Formula & Space group & experimental value & Method & Result \\
\hline
Mg₉PdSi₁₀P₂₀ & P1 & - & hybrid DFT (HSE06) & calculated lowest direct bandgap 1.80 eV \\
Be₂AlSbTe₂ & Imm2 & - & hybrid DFT (HSE06) & calculated lowest direct bandgap 2.06 eV; calculated fundamental gap including spin–orbit effects 1.79 eV \\
tetragonal Bi₄Ti₃O₁₂ & - & - & hybrid DFT (HSE06) & calculated lowest direct bandgap 3.66 eV \\
BaZn(PO4)F & P21/c & - & hybrid DFT (HSE06) & calculated lowest direct bandgap 6.14 eV \\
FeV2O4 & Fd-3m & - & r2SCAN+U & calculated lowest direct bandgap 1.12 eV \\
Eu2B2O5 & P21/c & - & hybrid DFT (HSE06) & calculated lowest direct bandgap 2.22 eV; calculated fundamental gap including spin–orbit effects 2.01 eV \\
LiGdSe₂ & R-3m & - & r2SCAN+rVV10 & calculated lowest direct bandgap 1.90 eV \\
K₂Pb(OH)₆ & R-3 & - & hybrid DFT (HSE06) & calculated lowest direct bandgap 3.81 eV \\
CdGa₄Sb₄Se & R3m & - & hybrid DFT (HSE06) & calculated lowest direct bandgap 0.80 eV; calculated fundamental gap including spin–orbit effects 0.56 eV \\
Ba3SnO5 & I4/mcm & - & DFT (r2SCAN) & calculated lowest direct bandgap 1.92 eV \\
GeSiO₄ & C2 & - & hybrid DFT (HSE06) & calculated lowest direct bandgap 6.31 eV \\
RbB₄CN₃ & Pmma & - & hybrid DFT (HSE06) & calculated lowest direct bandgap 2.54 eV; calculated fundamental gap including spin–orbit effects 2.01 eV \\
Zn2PtO4 & P4122 & - & hybrid DFT (HSE06) & calculated lowest direct bandgap 3.53 eV \\
LiBe₂BO₄ & I-42m & - & DFT (r2SCAN) & calculated lowest direct bandgap 7.73 eV \\
In4As3P & P-43m & - & hybrid DFT (HSE06) & calculated lowest direct bandgap 0.66 eV; calculated fundamental gap including spin–orbit effects 0.55 eV \\
CuInSiS₄ & I-4 & - & hybrid DFT (HSE06) & calculated lowest direct bandgap 2.87 eV; calculated fundamental gap including spin–orbit effects 2.86 eV \\
BaAu₂O₄ & I4₁/a & - & hybrid DFT (HSE06) & calculated lowest direct bandgap 3.11 eV; calculated fundamental gap including spin–orbit effects 3.02 eV \\
Ge₃MoTe₃O₂F₁₆ & C2 & - & r2SCAN+D4 & calculated lowest direct bandgap 2.23 eV \\
LiAlS₂ & I-42d & - & DFT (r2SCAN) & calculated lowest direct bandgap 4.03 eV \\
Sr2Ca4OF10 & R-3m & - & hybrid DFT (HSE06) & calculated lowest direct bandgap 6.37 eV \\
Sr₂La₂Sc₂O₇S & Cmmm & - & hybrid DFT (HSE06) & calculated lowest direct bandgap 4.39 eV \\
Na3Lu5Ag2O10 & R-3m & - & hybrid DFT (HSE06) & calculated lowest direct bandgap 4.53 eV \\
Li₂MgZrO₄ & I-4m2 & - & hybrid DFT (HSE06) & calculated lowest direct bandgap 4.93 eV; calculated fundamental gap including spin–orbit effects 4.71 eV \\
Ba₄Hf₄O₁₁(O₂) & Immm & - & DFT (r2SCAN) & calculated lowest direct bandgap 4.05 eV \\
SrB5C2N2H3 & Cmc21 & - & hybrid DFT (HSE06) & calculated lowest direct bandgap 2.52 eV; calculated fundamental gap including spin–orbit effects 2.46 eV; density 2.67 g cm⁻³; ΔE vs. competing phases 71 meV atom⁻¹ \\
NaTlSr₃O₄ & R-3m & - & hybrid DFT (HSE06) & calculated lowest direct bandgap 2.92 eV; calculated fundamental gap including spin–orbit effects 2.75 eV \\
chalcopyrite AgAlS2 & I-42d & band gap = 3.13 eV (single crystal, room-temperature gap), band gap = 3.13 eV (chalcopyrite) & hybrid DFT (HSE06) & calculated lowest direct bandgap 3.21 eV; calculated fundamental gap including spin–orbit effects 3.20 eV \\
Fr₂AgVSe₄ & Fddd & - & hybrid DFT (HSE06) & calculated lowest direct bandgap 2.23 eV; calculated fundamental gap including spin–orbit effects 1.97 eV \\
BeTe & P4₂/mnm & BeTe (F-43m): smallest direct gap = 4.2 eV, band gap = 2.8 eV; BeTe (zincblende, F-43m): density = 5.09 g/cm³ (calculated density) & hybrid DFT (HSE06) & calculated lowest direct bandgap 2.90 eV; calculated fundamental gap including spin–orbit effects 2.32 eV; density 4.84 g cm⁻³; ΔE vs. competing phases 69 meV atom⁻¹ \\
BaCaMgTe₃ & Cmcm & - & r2SCAN+rVV10 & calculated lowest direct bandgap 1.95 eV \\
CdTeI₆ & R-3 & - & hybrid DFT (HSE06) & calculated lowest direct bandgap 2.01 eV; calculated fundamental gap including spin–orbit effects 1.60 eV \\
Na₃ScF₆ & Ia-3 & - & hybrid DFT (HSE06) & calculated lowest direct bandgap 8.99 eV \\